formula  space group  system  functional  remark  result  experiment
orthorhombic Sm$_{2}$Fe$_{3}$Ge$_{5}$ (samarium iron germanide)  Ibam, no. 72  -  DFT-PBE  -  volume 17.0 Å³/atom  -
trigonal GeO$_{8}$Si$_{2}$Ti  P3m1, no. 156  on the lattice of ZrGeSi2O8  DFT-r2SCAN  -  computed smallest direct gap 4.559 eV  -
tetragonal MgY$_{2}$O$_{4}$ (magnesium yttrium oxide)  I4/mmm, no. 139  -  rSCAN  -  electron effective mass 0.52 m_e  -
CdZnSSe  P3m1  -0.5% biaxial strain in the (0001) plane  HSE06@PBE  -  computed band gap 2.00 eV  Cd0.5Zn0.5S0.5Se0.5 (wurtzite, P63mc): band gap = 2.43 eV (film, 300 K, optical transmission)
TaAg3  Pm-3m  -  DFT-PBE  -  density of states within about 0.2 eV of the Fermi level 1.872 states/eV per atom  -
orthorhombic ordered VSe$_{0.5}$S$_{0.5}$  Imm2, no. 44  -  DFT (LDA)  -  volume 13.8 Å³/atom  -
tetragonal ScHf$_{4}$N$_{5}$ (scandium hafnium nitride)  I4/m, no. 87  -3% uniaxial strain along [110], other dimensions held  DFT-PBE  -  mean distance to the nearest neighbour 2.208 Å; shortest distance from Hf to its first shell of neighbours 2.206 Å; longest distance from Hf to its first shell of neighbours 2.265 Å  -
orthorhombic PbSSnTe  Pmmn, no. 59  +1.2% uniaxial strain along [001]  PET-OMat-S (machine-learned potential)  -  lowest optical phonon at the zone centre (negative if imaginary) -41.99 cm⁻¹  -
HfZrTi2Ge4Si4  C222  +1.5% uniaxial strain along [010]  LAK  -  density of states within about 0.4 eV of the Fermi level 0.329 states/eV per atom  -
trigonal TaNb$_{2}$P$_{3}$ (tantalum niobium phosphide)  P3m1, no. 156  -  PET-MAD-S 1.6 (machine-learned potential)  without LO-TO splitting  highest zone-center phonon 456 cm-1  -
monoclinic CGeSi$_{10}$  Cm, no. 8  -  MACE-MPA-0 (machine-learned potential)  without LO-TO splitting  highest zone-center phonon 517 cm-1  -
cubic ordered Zn$_{0.5}$Cd$_{0.5}$Ga$_{2}$O$_{4}$  F$\bar{4}$3m, no. 216  at 7.5 GPa  GFN1-xTB (tight binding)  doubtful: the cell isn't fully relaxed  volume 10.9 Å³/atom  -